Simulation summary

Task: estimate the HSE06+D3(BJ) result for SeTe2 (R3m, #160).
Answer: calculated smallest direct gap 0.968 eV and hole mass (harmonic mean over directions) 0.324 m_e

Q: What does SOGGA give for the BaO4W(001) surface (P2_1/m, #11) (7.3 Å thick film)?
A: The calculated smallest direct gap is 2.618 eV.

Q: What does hybrid DFT (HSE06) give for the O2SnZn(001) surface (P-1, #2) (4.4 Å thick film)?
A: The calculated smallest direct gap is 3.451 eV.

Q: What does hybrid DFT (HSE06) give for the MoN3Y(010) surface (P2_1/m, #11) (5.4 Å thick film)?
A: The calculated smallest direct gap is 2.116 eV.

Task: estimate the DFT (r2SCAN) result for the GaO(010) surface (Immm, #71) (9.9 Å thick film).
Answer: calculated smallest direct gap 2.563 eV

Task: estimate the HSE03+SOC result for the Cd4S4SeZn(010) surface (Imm2, #44) (6.1 Å thick film).
Answer: calculated smallest direct gap 2.244 eV

Q: What does hybrid DFT (HSE06) give for the KLuO2(11-20) surface (R-3m, #166) (8.4 Å thick film)?
A: The calculated smallest direct gap is 3.222 eV.

Task: estimate the HSE12s result for the (110) surface of Cu2ZnGeS2Se2 (Pmn21) (10.0 Å film).
Answer: calculated smallest direct gap 2.287 eV
In the lab, Cu2ZnGeS2Se2 (alloy, I-4) shows a band gap of 1.69 eV (film, external quantum efficiency edge).

Q: What does hybrid DFT (HSE06) give for the Ba2Se3(001) surface (P-1, #2) (19.5 Å thick film)?
A: The calculated smallest direct gap is 2.567 eV.

Q: What does hybrid DFT (HSE06) give for the As2S6Sn3(10-11) surface (P-3, #147) (4.4 Å thick film)?
A: The calculated smallest direct gap is 1.391 eV.

Task: estimate the hybrid DFT (HSE06) result for the CuS2Sb(110) surface (C2/c, #15) (4.9 Å thick film).
Answer: calculated smallest direct gap 1.384 eV
Experiment gives bulk CuS2Sb (Pnma) a smallest direct gap of 1.45 eV (powder, diffuse reflectance).

Task: estimate the DFT-PBEsol result for the (101) surface of K2OsO2Cl4 (I4/mmm) (10.8 Å film).
Answer: calculated smallest direct gap 1.552 eV

Task: estimate the TASK result for AgCuO2 (P21/c) (remark: doubtful: the gap is so narrow that the bands may be crossed or inverted).
Answer: calculated smallest direct gap 0.409 eV

Task: estimate the hybrid DFT (HSE06) result for the HfO4W(110) surface (I4_1md, #109) (9.6 Å thick film).
Answer: calculated smallest direct gap 0.328 eV

Q: What does HSEsol give for Cl6Cu2Sn (R-3, #148)?
A: The calculated smallest direct gap is 2.265 eV.

Q: What does HISS give for the CdPb2SeTe2(110) surface (C2/m, #12) (8.3 Å thick film)?
A: The calculated smallest direct gap is 2.095 eV.

Task: estimate the BEEF-vdW result for CdFrP (P4/nmm, #129).
Answer: calculated smallest direct gap 0.250 eV

Task: estimate the HISS result for a two-dimensional (2D) nanosheet of S5TeZr3 (P31m, #157) (N = 2 layers).
Answer: calculated smallest direct gap 2.235 eV

Task: estimate the DFT-PBEsol result for the BaO3Sn2(110) surface (C2/c, #15) (15.0 Å thick film).
Answer: calculated smallest direct gap 1.297 eV

Q: What does HISS+SOC give for the BaPPd(11-20) surface (P6_3/mmc, #194) (8.3 Å thick film) (remark: doubtful)?
A: The calculated smallest direct gap is 0.364 eV.

Task: estimate the PBEsol+D3(BJ) result for the Al3LaO6(001) surface (C2/c, #15) (8.2 Å thick film).
Answer: calculated smallest direct gap 3.312 eV

Q: What does DFT-PBEsol give for the (100) surface of Pb3Sn2SeTe4 (I4/mmm) (8.9 Å film)?
A: The calculated smallest direct gap is 0.338 eV.

Q: What does hybrid DFT (HSE06) give for CsRbOsO4 (I-4)?
A: The calculated smallest direct gap is 2.821 eV.

Q: What does TM give for the AsLi2S4Tl(100) surface (I-42m, #121) (13.2 Å thick film)?
A: The calculated smallest direct gap is 1.778 eV.